[DFT (PBEsol)] BaCu2Se4Si (#23), +1.6% uniaxial strain along [100]: volume = 24 Å³/atom
[DFT (PBEsol)] Co4Pt3 (#139): volume = 13 Å³/atom
[rVV10] NbTe2 (#187), -2% uniaxial strain along [1-100]: volume = 28 Å³/atom; vs observed: unstrained NbTe2 (C2/m): volume = 26.20 Å³/atom (diffraction)
[PET-OMat-S (machine-learned potential)] Pb3Cd2S5 (I4/mmm), -1.5% biaxial strain in the (100) plane: volume = 24 Å³/atom
[GFN1-xTB (tight binding)] HgPb5Se3Te3 (#156): volume = 27 Å³/atom
[SevenNet-0 (machine-learned potential)] MoPt3 (#221), +1.5% biaxial strain in the (001) plane: volume = 16 Å³/atom
[CHGNet 0.3.0 (machine-learned potential)] MnP-type AsMo, -1% biaxial strain in the (001) plane: volume = 16 Å³/atom
[DFT (PBEsol)] BCFeSc (#129): volume = 11 Å³/atom
[r2SCAN meta-GGA] LiNaO2Zn (#156): volume = 11 Å³/atom
[DFT (PBEsol)] CrCuGa2Ir2Ti2 (#115), P-4m2 order with 100% unlike pairs: volume = 14 Å³/atom
[HSE06 hybrid DFT] AuGaGeSe4 (#82): volume = 25 Å³/atom
[BEEF-vdW] Nb4Ta3W2 (#164): volume = 18 Å³/atom
[DFT (PBEsol)] AlLa4NO8Si (#14): volume = 15 Å³/atom
[r²SCAN+D3(BJ)] C6H6In2F2O4 (P-1), at 0.5 GPa: volume = 10 Å³/atom
[EAM (force field)] Ag2AlCu9Ni3 (#8): volume = 13 Å³/atom
[DFT (PBEsol)] BrCl5Cs2Ni (#107): volume = 29 Å³/atom